First-principles data

We ran DFT-PBEsol on tetragonal HfZrO$_{4}$ (#88) and found that its volume is 11.0 Å3/atom.
When K4CdP2 (R-3m) (+3% uniaxial strain along [0001], other dimensions held) is calculated with DFT (LDA), the E(ε) − E(0) is 4.053 meV per atom and the uniaxial normal stress (compression negative) is 1.330 GPa.
We ran PET-OMat-S (machine-learned potential) on trigonal MgAl$_{2}$CGe (#156) and found that its volume is 15.7 Å3/atom.
When FePdSi4 (R-3m) (-1.5% biaxial strain in the (0001) plane) is calculated with DFT (r2SCAN), the lattice parameter along the a axis is 3.693 Å, the lattice constant c is 21.17 Å, the density ρ is 5.470 g/cm³, the ⟨d$_{NN}$⟩ is 2.296 Å, the shortest Si–neighbor distance in the first coordination shell is 2.230 Å and the longest Si bond length in the first coordination shell is 2.728 Å.
When trigonal BiBr$_{3}$ (#162) is calculated with r²SCAN+rVV10, the volume is 35.0 Å3/atom. As measured, BiBr3 (C2/m) has a volume of 36.37 Å³/atom (diffraction).
We ran DFT-PBEsol on CsPbCl$_{2}$Br perovskite (#123) (-3% axial strain in the [100] direction) and found that its conduction-band effective mass is 0.19 m_0.
When a two-dimensional (2D) nanosheet of IrRuCl$_{6}$ (+1% uniaxial strain along the shortest lattice vector) is calculated with PW91, the average DOS within approximately ±0.2 eV of the Fermi level is 0.867 states/eV per atom, the electron spin polarization in an energy window around E$_{F}$ is -93.08 % and the max. atomic spin moment m$_{s}$ is 0.682 μB.
When tetragonal InVO$_{4}$ (#113) is calculated with PBE0, the theoretical band gap E$_{g}$ is 2.95 eV.
We ran hybrid DFT (HSE06) on a two-dimensional (2D) nanosheet of HfSnS$_{2}$Se$_{2}$ (ΔL/L$_{0}$ = +2% along the in-plane direction orthogonal to a shortest lattice vector, other dimensions clamped) (remark: doubtful) and found that its electron affinity is 6.12 eV.
We ran DFT-PBE on monoclinic Mn$_{3}$ZnSSe$_{3}$ (#6) (remark: doubtful) and found that its conduction-band effective mass is 2.04 m_0.
We ran GFN1-xTB (tight binding) on GeSi4C5 (Cm) and found that its volume is 11.5 Å3/atom.
We ran DFT-PBEsol on GdOBr (P4/nmm) and found that its volume is 20.4 Å3/atom.
We ran PBE+D3(BJ) on trigonal Mo$_{4}$S$_{2}$Se$_{3}$Te$_{3}$ (#156) (remark: without LO-TO splitting) and found that its maximum zone-center phonon frequency (no LO-TO splitting) is 416 cm^-1.
When rhombohedral PbCdSeTe (#160) is calculated with PET-MAD-S 1.6 (machine-learned potential), the volume is 28.7 Å3/atom.
We ran DFT-PBE on hexagonal Y$_{3}$Co$_{13}$B$_{2}$ (#191) and found that its volume is 12.8 Å3/atom.
We ran PBE+D3(BJ) on AuTeI (P21/c) (-3% biaxial strain in the (010) plane) and found that its volume is 30.9 Å3/atom. Experiment gives unstrained AuTeI (P21/c) a volume of 32.36 Å³/atom (diffraction).
When trigonal WMoN$_{2}$ (#156) (+3% biaxial strain parallel to (0001)) is calculated with PET-OMat-S (machine-learned potential), the E(ε) − E(0) is 38.80 meV per atom and the average in-plane stress (σ$_{xx}$ + σ$_{yy}$)/2 (tensile > 0) is 18.91 GPa.
When monoclinic WMo$_{3}$S$_{3}$Se$_{5}$ (#6) is calculated with GFN1-xTB (tight binding) (remark: doubtful: it relaxed to a cell whose proportions differ from the given one's by over 8%), the theoretical lowest direct bandgap is 1.145 eV.
We ran DFT-PBEsol on ilmenite-type ZnSnO$_{3}$ (#148) (+1% biaxial strain parallel to (0001)) and found that its out-of-plane strain ε$_{⊥}$ for the (0001) orientation is -0.925 %.
We ran SevenNet-l3i5 (machine-learned potential) on MgZnO2 (Pmn21) and found that its volume is 12.9 Å3/atom.
We ran DFT (r2SCAN) on cubic Ga$_{3}$BIn (#221) and found that its volume is 17.9 Å3/atom.
When Bi2BAlO6 (P4/mmm) is calculated with DFT-PBE, the volume is 10.2 Å3/atom.
When HgCdSeTe (I-4m2) is calculated with PBEsol+D3(BJ) (remark: doubtful: it includes the strain energy of another functional's geometry), the E$_{f}$ is -0.22 eV/atom.
When monoclinic Hf$_{2}$Ta$_{3}$MoC$_{6}$ (#8) is calculated with DFT-PBE, the volume is 11.5 Å3/atom.
We ran DFT-PBEsol on HfTiN2 (Pmmn) (+3% biaxial strain in the (001) plane, other dimensions held) and found that its average DOS within approximately ±0.2 eV of the Fermi level is 0.394 states/eV per atom, its E(ε) − E(0) is 36.57 meV per atom and its average in-plane stress (σ$_{xx}$ + σ$_{yy}$)/2 (tensile > 0) is 17.77 GPa.
When Ag2B3 (P63/mmc) (on the lattice of Ru2B3) is calculated with DFT-PBE (remark: doubtful), the average DOS within approximately ±0.2 eV of the Fermi level is 0.263 states/eV per atom.
When cubic Mg$_{3}$ZnO$_{4}$ (#221) is calculated with DFT-PBEsol, the B$_{0}$ is 168 GPa.
When CdHgI4 (P-4m2) is calculated with PBE+D3(BJ), the B$_{0}$ is 14 GPa.
When tetragonal SrTiO$_{3}$ (#99) is calculated with DFT-PBE, the orientationally averaged electronic relative permittivity ε$_{r}$,∞ is 6.070, the static refractive index n(0) averaged over directions is 2.464 and the birefringence n$_{∥}$ − n$_{⊥}$ relative to the optic axis is -0.030. When SrTiO3 (cubic, Pm-3m) is measured, the refractive index is 2.41 (298 K). When SrTiO3 (perovskite, Pm-3m) is measured, the electronic permittivity is 5.2. When SrTiO3 (phase not stated) is measured, the size of the birefringence is 0.0024 (single crystal, fully 18O-substituted, approximate low-temperature maximum, under 1.40 kV/cm along [110], rotating analyzer).
We ran DFT (LDA) on NbSn2S6 (P-3m1) and found that its average DOS within approximately ±0.2 eV of the Fermi level is 0.261 states/eV per atom.
We ran DFT (LDA) on trigonal HgTe (#154) and found that its volume is 28.8 Å3/atom. Measurements on HgTe (F-43m) find a volume of 33.70 Å³/atom (diffraction).
When a sheet of TeMoO6 is calculated with HSEsol, the theoretical band gap E$_{g}$ is 1.07 eV.